Calculated properties

Ba3Cu2Mg2Sb4 [P-3m1] was studied in SevenNet-l3i5+D3(BJ) (machine-learned potential), where its Hill shear modulus equals 20.50 GPa, its Young's modulus (Voigt–Reuss–Hill average) equals 53.39 GPa, its elastic stiffness c11 equals 79.93 GPa, its elastic stiffness c12 equals 38.45 GPa, its elastic stiffness c13 equals 28.82 GPa and its elastic stiffness c33 equals 60.05 GPa.
Within PET-MAD-S 1.6 (machine-learned potential), HgTa3 [Pm-3n] (remark: without LO-TO splitting) is found to have a top zone-centre optical mode of 216 cm^-1.
Within LDA, GeO4Ti [Cmmm] is found to have a volume of 9.7 Å³/atom.
Within r2SCAN, wurtzite indium(III) antimonide is found to have a volumetric mass density of 5.570 g/cm^3, a ⟨d_NN⟩ of 2.838 Å, an a-axis lattice constant of 4.625 Å, a unit cell dimension c of 7.614 Å and a shortest In–X distance (X any atom) of 2.838 Å. As measured, InSb (P63mc) has a = 4.571, c = 7.522 Å (nanostructure, X-ray diffraction). As measured, InSb (cubic -43m, F-43m) has a density of 5770 kg/m³.